With PET-OMAD-S+D3(BJ) (machine-learned potential), we obtain for In₃Ga₄P₇ (space group R3m, No. 160) a second-order elastic constant C44 of 30.67 GPa, a polycrystalline Poisson's ratio ν (Hill average) of 0.297 and a Vickers hardness H_V from an empirical formula of 5.405 GPa.
Calculations on ordered Sc₀.₈Ga₀.₂N (space group Immm, No. 71) with PBEsol yield a cell volume per atom of 10.9 A^3/atom.
With PBEsol, we obtain for a (110)-oriented film of CaY₂Ru (about 10 Å thick (on the ordered crystal's own axes), with Mg for the outermost Ca) a near-Fermi-level density of states (DOS, window half-width ≈ 0.2 eV) of 0.899 states/eV per atom.
Calculations on Y₂Sc₂BiTe₃ (space group Cmmm, No. 65) with r2SCAN yield an average bond length from Y to its 6 closest atoms of 3.040 Å.
Calculations on a (112̄0)-oriented surface of Hf₂InC (space group R3m, No. 160) (6.6 Å film) with PBEsol yield a vacuum work function of 3.51 eV.
Calculations on a (1 0 0)-oriented surface of ordered Cd₀.₈Hg₀.₂O (space group C2/m, No. 12) (4.8 Å film) with HSE06 yield an electron affinity of 4.10 eV.
With HSE06, we obtain for KLi₂As (space group Pmmn, No. 59) a cell volume per atom of 23.3 A^3/atom.
With PET-MAD-S 1.6+D3(BJ) (machine-learned potential), we obtain for Pb substituting for P (next to 2 P) in HgP2 (space group P43212) (1 in 32) a substitution energy E_sub of 1.00 eV.
Calculations on a 2D form of LuHCl (space group R3̄m, No. 166) (2 layers) with r2SCAN+D3(BJ) yield a thickness between the outermost atoms of 14.90 Å and an average spacing between neighboring layers of 8.949 Å.
Calculations on NbVO₄ (space group Cmcm, No. 63) with TPSS yield a near-Fermi-level density of states (DOS, window half-width ≈ 0.4 eV) of 0.423 states/eV per atom, a near-E_F spin polarization of 99.27 % and a largest on-site spin moment of 1.786 Bohr magnetons.
With r2SCAN, we obtain for Al substituting for Zn (site 1 of 2) in MgTiRh₄Zn₂ (space group P4/mmm, No. 123) (1 in 8) a near-Fermi-level density of states (DOS, window half-width ≈ 0.4 eV) of 0.346 states/eV per atom.
Calculations on the (010) surface of TlMnCl3 (space group Pnma) (7.5 Å film) with optPBE-vdW yield a largest on-site spin moment of 4.430 Bohr magnetons.
Calculations on a (1 1 0)-oriented surface of ScPt₂In (space group P4/mmm, No. 123) (7.3 Å film) with LDA (remark: doubtful: it includes the strain energy of another functional's geometry) yield a surface energy σ of 1.27 J/m^2.
With HSE06, we obtain for a neutral vacancy on the Pd sublattice (next to 2 Nb, 8 Pd and 2 Zn) in NbPd₆Zn (space group P4/mmm, No. 123) (32-atom cell) a near-Fermi-level density of states (DOS, window half-width ≈ 0.4 eV) of 0.246 states/eV per atom.
With HSE06, we obtain for KLi₆IrO₆ (space group R3̄m, No. 166) a largest on-site spin moment of 1.258 Bohr magnetons.
With HSE06, we obtain for the (100) surface of MnPt2Cu6 (space group C2/m) (10.5 Å film) (remark: not the ground state) a vacuum work function of 4.10 eV.
With MACE-MPA-0 (machine-learned potential), we obtain for Ba5Nb4O15 (space group P-3m1) a cell volume per atom of 15.1 A^3/atom. In experiments on it, the volume is 14.28 Å³/atom (298 K, diffraction).
Calculations on a neutral Hf vacancy (15-fold site) in Hf5IrNi2 (space group Fmmm) (32-atom cell, from the pure elements) with PET-OMat-S (machine-learned potential) yield a formation enthalpy of 2.44 eV.
Calculations on HgCrF₆ (space group R3̄, No. 148) with B1WC yield a calculated electronic gap between occupied and empty levels of 2.253 eV and a largest on-site spin moment of 1.906 Bohr magnetons.
Calculations on TiAl (space group Pmma) with r2SCAN+D3(BJ)-ATM yield an E_f of -0.34 eV atom⁻¹. Measurements on TiAl (P4/mmm) find a formation enthalpy of -70.2 kJ/mol.
With HSE06, we obtain for HgPbGe₄Se₄Te₂ (space group Cm, No. 8) (remark: doubtful: it includes the strain energy of another functional's geometry) an enthalpy of mixing ΔH_mix from the P3m1 end members PbGe₂Se₂Te and HgGe₂Se₂Te of 7.937 meV/atom.
Calculations on a (0 0 1)-oriented surface of ScPdSi (space group Pnma, No. 62) (3.7 Å film) with PBEsol yield a vacuum work function of 3.35 eV.
Calculations on a (0 1 0)-oriented surface of ScSbTe₃ (space group Pnma, No. 62) (4.2 Å film) with r2SCAN yield an average nearest-neighbour interatomic distance of 2.770 Å, a slab thickness between the outermost nuclei of 4.457 Å and a smallest interatomic separation of 2.727 Å.
Calculations on a neutral Sr vacancy (next to 12 Al, 3 Ca and 1 Sr) in Sr3CaAl8 (space group Cm) (36-atom cell, from the pure elements) with r2SCAN-L (remark: doubtful: it includes the strain energy of another functional's geometry) yield a formation enthalpy of 1.79 eV.
Calculations on neutral interstitial B in PdCuSn₄ (space group Fmmm, No. 69) (24-atom cell) with r2SCAN yield a maximum host-atom displacement of 0.242 Å.
With r2SCAN+D3(BJ)-ATM, we obtain for a (0 1 0)-oriented surface of Y₆GaTe₅ (space group C2/m, No. 12) (6.4 Å film) a surface energy σ of 0.84 J/m^2.
Calculations on Ba₂ZnNAs (space group P2₁/m, No. 11) with r2SCAN yield a lattice parameter a of 7.155 Å, a length of lattice vector b of 4.189 Å and a unit-cell edge length c of 9.206 Å.
With r2SCAN, we obtain for a neutral Se antisite on the Sn site in Pb₂SnSeTe₂ (space group P3m1, No. 156) (24-atom cell) a mean outward displacement of first-shell atoms from the defect site of 0.074 Å and a maximum host-atom displacement of 0.242 Å.
Calculations on Fe14CoNi (space group I4/mmm) with SevenNet-0 (machine-learned potential) yield a K_0 of 140 GPa.
With PBEsol, we obtain for Sb substituting for Si (site 1 of 3) in breyite (CaSiO3) (space group P-1) (1 in 6) a calculated width of the largest electronic gap close to E_F of 2.788 eV and a calculated electronic gap between occupied and empty levels of 0.380 eV.
With HSE12, we obtain for Ag substituting for Zn in Be₃ZnSe₄ (space group P4̄3m, No. 215) (1 in 8) (remark: doubtful: the k-mesh, or the interpolation on it, may be too coarse) a calculated width of the largest electronic gap close to E_F of 3.112 eV.
Calculations on KCrO2 (space group C2/m) with PBEsol+DMFT yield a long-time d-shell moment in the paramagnet (maximum over sites) of 2.948 Bohr magnetons and a maximum instantaneous local moment of a d shell of 3.081 Bohr magnetons.